DFT results

Q: What does PET-OMat-S (machine-learned potential) give for Ga2ScN3 [P63mc] (remark: without LO-TO splitting)?
A: The top zone-centre optical mode is 682 1/cm.

Task: estimate the GGA-PBEsol result for IrRu [P4/mmm, no. 123] (under biaxial strain of +2.25% in the (001) plane, other dimensions fixed) (remark: without LO-TO splitting).
Answer: top zone-centre optical mode 152 1/cm

Q: What does GGA-PBEsol give for ordered Cd0.5Zn0.5S [P3m1, no. 156] (+2% [0001] uniaxial strain, lateral dimensions fixed) (remark: without LO-TO splitting)?
A: The top zone-centre optical mode is 312 1/cm.

Task: estimate the MACE-MPA-0 (machine-learned potential) result for Zr2NbO6 [P-3m1, no. 164] (remark: without LO-TO splitting).
Answer: top zone-centre optical mode 549 1/cm

Task: estimate the GGA-PBEsol result for SnHfO4 [P-42_1m, no. 113] (remark: without LO-TO splitting).
Answer: top zone-centre optical mode 770 1/cm

Task: estimate the GGA-PBEsol result for ordered SnHf0.5Ti0.5O3 [Amm2, no. 38] (remark: without LO-TO splitting).
Answer: top zone-centre optical mode 730 1/cm

Q: What does PET-OMat-S+D3(BJ) (machine-learned potential) give for Sb2Te3 [R-3m, no. 166] (-1% equibiaxial strain in (0001)) (remark: without LO-TO splitting)?
A: The top zone-centre optical mode is 166 1/cm.
Measurements on unstrained Sb2Te3 (rhombohedral, R-3m) find a highest zone-centre phonon of 165 cm⁻¹ (Raman spectroscopy).

Q: What does LDA give for CdCsF3 [Pm-3m, no. 221] (keeping the CsMgF3 lattice) (remark: without LO-TO splitting)?
A: The top zone-centre optical mode is 664 1/cm.

Task: estimate the MACE-MPA-0 (machine-learned potential) result for NaCl (remark: without LO-TO splitting).
Answer: top zone-centre optical mode 146 1/cm
Experiment gives NaCl (Fm-3m) a highest zone-centre phonon of 164 cm⁻¹ (film, far-infrared transmission).

Q: What does GGA-PBEsol give for ordered Ga0.5Al0.5Bi [P3m1, no. 156] (remark: without LO-TO splitting)?
A: The top zone-centre optical mode is 283 1/cm.

Q: What does PET-OMAD-S (machine-learned potential) give for Ge5Si [P-3m1, no. 164] (-1% equibiaxial strain in (0001)) (remark: without LO-TO splitting)?
A: The top zone-centre optical mode is 391 1/cm.

Q: What does PET-OMat-S (machine-learned potential) give for GaBaGeH [P3m1, no. 156] (+4.5% equibiaxial strain in (11-20)) (remark: without LO-TO splitting)?
A: The top zone-centre optical mode is 1069 1/cm.

Task: estimate the SevenNet-0 (machine-learned potential) result for Ni3Pt3GeSi5 [Pm, no. 6] (remark: without LO-TO splitting).
Answer: top zone-centre optical mode 353 1/cm

Q: What does GGA-PBEsol give for ordered Ba0.5Ca0.5TiO3 [Fm-3m, no. 225] (keeping the BaSrTi2O6 lattice) (remark: without LO-TO splitting)?
A: The top zone-centre optical mode is 782 1/cm.

Task: estimate the SevenNet-0 (machine-learned potential) result for Cu2NiRu2 [Immm, no. 71] (remark: doubtful: it relaxed to a cell whose proportions differ from the given one's by over 8%; without LO-TO splitting).
Answer: top zone-centre optical mode 269 1/cm

Q: What does PET-OMAD-S (machine-learned potential) give for VTaSe5 [I4mm, no. 107] (remark: without LO-TO splitting)?
A: The top zone-centre optical mode is 309 1/cm.

Q: What does PET-OMat-S (machine-learned potential) give for Bi2AuNiMn2 [R3m, no. 160] (remark: without LO-TO splitting)?
A: The top zone-centre optical mode is 188 1/cm.

Task: estimate the PET-OMat-S (machine-learned potential) result for TiMo2NbO8 [Pmmm] (remark: doubtful: it relaxed to a cell whose proportions differ from the given one's by over 8%; without LO-TO splitting).
Answer: top zone-centre optical mode 669 1/cm

Q: What does PBE+D3(BJ) give for InN (remark: without LO-TO splitting)?
A: The top zone-centre optical mode is 541 1/cm.
When InN (F-43m) is measured, the highest zone-centre phonon is 457 cm⁻¹ (film, Raman scattering).

Q: What does PET-OMat-S (machine-learned potential) give for BiSnCuAu [P3m1, no. 156] (remark: without LO-TO splitting)?
A: The top zone-centre optical mode is 187 1/cm.

Task: estimate the PET-MAD-S 1.6 (machine-learned potential) result for WAsO5 [Pnma, no. 62] (remark: without LO-TO splitting).
Answer: top zone-centre optical mode 944 1/cm

Q: What does GGA-PBEsol give for TiHfSO [P3m1, no. 156] (keeping the HfZrSO lattice) (remark: without LO-TO splitting)?
A: The top zone-centre optical mode is 326 1/cm.

Q: What does PET-OMAD-S (machine-learned potential) give for ordered In0.8Ga0.2P [I-4m2, no. 119] (remark: without LO-TO splitting)?
A: The top zone-centre optical mode is 338 1/cm.

Q: What does MACE-MPA-0 (machine-learned potential) give for MoNb3Si4 [Pm, no. 6] (remark: without LO-TO splitting)?
A: The top zone-centre optical mode is 369 1/cm.